Simulation summary

formula	space group	case	functional	remark	result	observed
LiPdGaF6	P-31c	at 600 K	r2SCAN	-	50% thermal conductivity accumulation frequency at 100 nm grain size 63 cm⁻¹; 90% thermal conductivity accumulation frequency at 100 nm grain size 140 cm⁻¹	-
inverse weberite MnFeF5·2H2O	-	-	r²SCAN+U	-	average volume per atom 11 Å3/atom	volume = 10.21 Å³/atom (diffraction)
Ag2HgGeTe2S2	C2	-	r²SCAN + SOC	The undoped crystal's own electrons and holes change the coefficient by 10 μV/K or more up to 10¹⁹ per cm³ at 600 K and up to 10²⁰ at 900 K, and the second set's often at heavier doping and lower temperature too. Those values, of which some even have their sign reversed, hang on the gap, and on giving electrons and holes the same relaxation time. r2SCAN usually makes a gap too narrow. HSE06 gives these bands a gap of 0.75 eV	ratio of electrical conductivity to relaxation time along the highest-conductivity axis at room temperature without doping 0.0024 ×10¹⁸ per Ω m s; ratio of electrical conductivity to relaxation time along the highest-conductivity axis at 600 K without doping 0.17 ×10¹⁸ per Ω m s; ratio of electrical conductivity to relaxation time along the highest-conductivity axis at 900 K without doping 0.91 ×10¹⁸ per Ω m s; undoped electrical conductivity over relaxation time along the second principal axis at room temperature 0.0021 ×10¹⁸ per Ω m s; undoped electrical conductivity over relaxation time along the second principal axis at 600 K 0.15 ×10¹⁸ per Ω m s; undoped electrical conductivity over relaxation time along the second principal axis at 900 K 0.80 ×10¹⁸ per Ω m s	-
2H-LiNbS2	-	at T = 300 K	r2SCAN	-	phonon thermal conductivity in the a direction inside one 100 nm grain 13 W/m·K; intragrain lattice thermal conductivity along b for a grain size of 100 nm 13 W/m·K; lattice contribution to the thermal conductivity along c within one grain of size 100 nm 1.9 W/m·K	-